{"formula": "ScAlO3", "sg": "Cm", "case": "-1% biaxial strain in the (100) plane", "experimental value": "unstrained ScAlO3 (Pnma): volume = 9.30 Å³/atom (diffraction)", "xc": "SevenNet-l3i5+D3(BJ) (machine-learned potential)", "volume per atom [Å^3/atom]": 10.9}
{"formula": "NiAg", "sg": "No. 123", "xc": "LDA", "E_form [eV atom⁻¹]": 0.32}
{"formula": "α′-CoFe", "experimental value": "saturation moment per atom = 2.5 μB (ordered CsCl type, 298 K, atomically ordered, approximate value)", "xc": "r²SCAN", "net spin moment [Bohr magnetons per atom]": 2.41}
{"formula": "Nb₄CN₃", "sg": "No. 38", "case": "ordered, space group Amm2", "xc": "BLYP", "remark": "doubtful: it includes the strain energy of another functional's geometry", "energy relative to the ordered Cmm2 structure [meV atom⁻¹]": -2.203}
{"formula": "ScBi₂FeO₆", "sg": "No. 146", "case": "under biaxial strain of +0.5% in the (0001) plane", "xc": "PBE", "maximum spin magnetic moment on a single atom [μB]": 3.927, "strain energy [meV atom⁻¹]": 0.466, "mean in-plane stress σ_∥ (positive = tensile) [GPa]": 1.318}
{"formula": "KTlTeI₆", "sg": "No. 131", "case": "pressurized to 3 GPa", "xc": "PBEsol", "calculated direct band gap [eV]": 1.089}
{"formula": "InGaPAs", "sg": "P3m1", "xc": "PBEsol", "E_form [eV atom⁻¹]": -0.26}
{"formula": "Sc₂SSeTe", "case": "two-dimensional (2D) nanosheet", "xc": "HSE03", "calculated direct band gap [eV]": 2.104}
{"formula": "PtNiGeSi", "sg": "P4mm", "case": "+4.5% biaxial strain in the (010) plane", "xc": "PET-OMat-S (machine-learned potential)", "strain energy [meV atom⁻¹]": 23.20, "mean in-plane stress σ_∥ (positive = tensile) [GPa]": 5.414}
{"formula": "BaPtGe", "sg": "No. 187", "case": "lattice fixed to that of BaPtSb", "xc": "TPSS", "average DOS within approximately ±0.2 eV of the Fermi level [states/eV per atom]": 0.920}
{"formula": "LaTaO₄", "sg": "No. 115", "xc": "PBEsol", "E_form [eV atom⁻¹]": -2.98}
{"formula": "Ti₃Pt₃GeSi₂", "sg": "No. 189", "xc": "HSE06", "calculated band gap E_g [eV]": 0.00}
{"formula": "Cu₂FeSnSe₄", "sg": "No. 121", "xc": "LDA", "net spin moment [Bohr magnetons per atom]": 0.00}
{"formula": "MnHgSSe", "sg": "No. 156", "xc": "PBE", "net spin moment [Bohr magnetons per atom]": 1.25}
{"formula": "Sb2Se2Te", "sg": "R-3m", "case": "+2% biaxial strain in the (0001) plane, other dimensions held", "xc": "PBE+D3(BJ)", "strain energy [meV atom⁻¹]": 7.183, "mean in-plane stress σ_∥ (positive = tensile) [GPa]": 2.035}
{"formula": "SnMgO₂", "case": "two-dimensional (2D) nanosheet, uniaxial strain of +1.5% parallel to the shortest primitive vector", "xc": "HSEsol", "calculated direct band gap [eV]": 3.939}